formula; symmetry; case; method; remark; result; expt.
Sr2GaAl7; P-4m2; -; LDA; -; DOS within ~0.2 eV of E_F 0.234 states/eV per atom; -
ZrAl2; P6/mmm; -4.5% uniaxial strain along [1-100]; PBEsol; -; frequency of the lowest Γ-point optical mode (negative values denote imaginary frequencies) 136.7 cm-1; -
Ir₃Nb; Pm-3m; at a pressure of 2 GPa; PBEsol; -; atomic volume 14.5 Å³ per atom; Ir3Nb (Pm-3m) at ambient pressure: volume = 14.75 Å³/atom (diffraction)
K2LiOCl; P4/mmm; -; PET-MAD-S 1.6 (machine-learned potential); -; "frequency of the lowest Γ-point optical mode (negative values denote imaginary frequencies) 65.22 cm-1; orientation-averaged phonon thermal conductivity at 300 K 4.224 W/(m K); lattice thermal conductivity perpendicular to the c axis at 300 K 1.857 W/(m K); c-axis component of the lattice thermal conductivity tensor at 300 K 8.957 W/(m K); lattice thermal conductivity (κ_xx + κ_yy + κ_zz)/3 at 300 K with one isotope per element 4.346 W/(m K)"; -
Heusler AlNi₂Ta; -; (001) plane strained biaxially by +0.5%; PET-MAD-S 1.6 (machine-learned potential); -; "strain energy E_s 0.298 meV atom⁻¹; mean in-plane normal stress in the tension-positive convention 0.759 GPa"; -
InV₂Hf₃; Cmmm; -; HISS; -; atomic volume 20.0 Å³ per atom; -
Tl4As3Bi; P-43m; -; GAM; -; atomic volume 37.6 Å³ per atom; -
CuZnZr; P-6m2; constrained to the ZrAuCu lattice; r2SCAN+rVV10; -; "DOS within ~0.2 eV of E_F 0.631 states/eV per atom; ⟨v_F⟩ 4.376 10⁵ m/s; direction-averaged ω_p 4.718 eV; intraband plasma frequency ω_p (E ∥ ab) 3.251 eV; Drude plasma frequency for light polarized along c 6.756 eV; (ρλ)_avg over directions 10.97 10⁻¹⁶ Ω m²"; -
Bi₃Cs₃Se₅S; Cm; -; r2SCAN+D4; -; calculated E_g 1.34 eV; -
Li₃BrICl; Cc; +1.5% biaxial strain parallel to (100), zero out-of-plane strain; PBEsol; -; "strain energy E_s 1.610 meV atom⁻¹; mean in-plane normal stress in the tension-positive convention 0.664 GPa"; -
Rh₂IrV; P4/mmm; -; r2SCAN+rVV10; doubtful: it includes the strain energy of another functional's geometry; VIr₃–VRh₃ mixing energy (Pm-3m endmembers as reference) -6.960 meV atom⁻¹; -
ZnCaBaSb₂; Cmc2₁; -; PET-OMat-S (machine-learned potential); without LO-TO splitting; ω_max(Γ) 214 cm-1; -
AlBiO₃; P4mm; at a pressure of 5 GPa; HSE06; -; atomic volume 10.7 Å³ per atom; -
Pb₂NaKBr₆; R3; uniaxial strain ∥ [1-100]: +2.4%, transverse dimensions constant; r2SCAN+rVV10; -; "strain energy E_s 1.770 meV atom⁻¹; longitudinal stress in uniaxial tension (+) or compression (−) 0.663 GPa"; -
TlPS₂Se₂; P1; -; r2SCAN; -; static dielectric constant κ 13.5; -
Bi₂ZrCa; R-3m; +2.4% [1-100] uniaxial strain; PET-OMat-S (machine-learned potential); without LO-TO splitting; ω_max(Γ) 170 cm-1; -
Cs₂GeCl₅I; I4mm; (110) plane strained biaxially by +0.75%; r2SCAN; -; ε_zz (z normal to the (110) plane) -0.623 %; -
In₃Y₂La; P4/mmm; -; vdW-DF3-opt1; -; compression modulus 61 GPa; -
RuV₅; Cmmm; (100) plane strained biaxially by -0.75%; HSE06; -; calculated E_g 0.00 eV; -
In₂AgZr; P4/mmm; -; PBEsol; -; "C13 76.02 GPa; C33 155.1 GPa; C44 61.04 GPa; VRH Poisson's ratio 0.285; v_L (polycrystal) 4.375 km/s; isotropic aggregate V_S 2.398 km/s"; -
W3Si4; I4/mmm; -; WC; -; DOS within ~0.2 eV of E_F 0.172 states/eV per atom; -
VTaGe₂Si₂; C2/m; -; r2SCAN; -; electrical resistivity at 300 K 12.7 uOhm cm; -
ZnCu₂GeTe₄; I-42m; -; vdW-DF-cx; doubtful: it includes the strain energy of another functional's geometry; formation energy per atom -0.09 eV atom⁻¹; -
InCuMg₂; Cmmm; -; r2SCAN; -; "ρ_calc 4.978 g cm⁻³; nearest-neighbor distance averaged over all atoms 2.925 Å; lattice parameter a 6.109 Å; unit cell dimension b 7.390 Å; unit-cell parameter c 3.354 Å; average nearest-neighbor distance at the 14-coordinate Cu site 3.115 Å"; -
D019 YMg3; P63/mmc; -; PET-MAD-S 1.6 (machine-learned potential); -; atomic volume 25.2 Å³ per atom; -
Ga₂AlNAs₂; Imm2; -; M08-SO; -; calculated min. direct gap 2.537 eV; -
Ba₃SrS₄; Cmmm; -; r2SCAN; -; formation energy per atom -2.43 eV atom⁻¹; -
GaScY; P4/nmm; -; PBEsol; -; frequency of the lowest Γ-point optical mode (negative values denote imaginary frequencies) 42.19 cm-1; -
In₄CuPd; P4/mmm; -; N12; -; formation energy per atom -0.16 eV atom⁻¹; -
Al₂Ga₂As₃Sb; Cmm2; -; r2SCAN; -; "v_L (polycrystal) 5.182 km/s; isotropic aggregate V_S 3.013 km/s; Debye temperature from elastic constants 343.3 K"; -
GaIn₃P₃As; Amm2; +3% biaxial strain parallel to (001), zero out-of-plane strain; DD-r2SCANH; -; calculated E_g 0.87 eV; -
BiNaF₄; I4₁/amd; constrained to the AgBiF₄ lattice; PBEsol; -; "frequency of the lowest Γ-point optical mode (negative values denote imaginary frequencies) -44.53 cm-1; orientationally averaged electronic relative permittivity ε_r,∞ 2.803; n_∞ (orientational average) 1.674; birefringence Δn (n_e − n_o) 0.080"; -